DFT results

Crystal & Symmetry & System & experiment & Theory & Remark & Volume [Å³/atom] \\
\hline
cubic BN & - & (111) biaxial strain, ε = -1% & unstrained BN (F-43m): volume = 5.91 Å³/atom (diffraction) & LDA & - & 5.7 \\
Cr$_5$Ir & P4/mmm, #123 & (001) biaxial strain, ε = -3% & - & PBEsol & - & 11.4 \\
BiFeO3 & P4mm & +2.4% uniaxial strain along [110] & unstrained BiFeO3 (R3c): volume = 12.48 Å³/atom (diffraction) & rev-vdW-DF2 & - & 13.2 \\
WMo$_5$N$_3$ & P3m1, #156 & - & - & r²SCAN+SOC & - & 12.0 \\
ordered Ge$_{0.5}$Sn$_{0.5}$S$_{0.25}$Te$_{0.75}$ & P4mm, #99 & - & - & LAK & - & 31.0 \\
CoAg$_4$Cu$_3$ & P3m1, #156 & (10-10) biaxial strain, ε = -0.75% & - & PBEsol & - & 14.0 \\
MnNi5 & P-62m & -0.75% biaxial strain in the (0001) plane & - & HSE12s & doubtful & 12.8 \\
RhSn & C2/m, #12 & - & RhSn (P213): volume = 16.90 Å³/atom (diffraction) & r²SCAN & - & 17.4 \\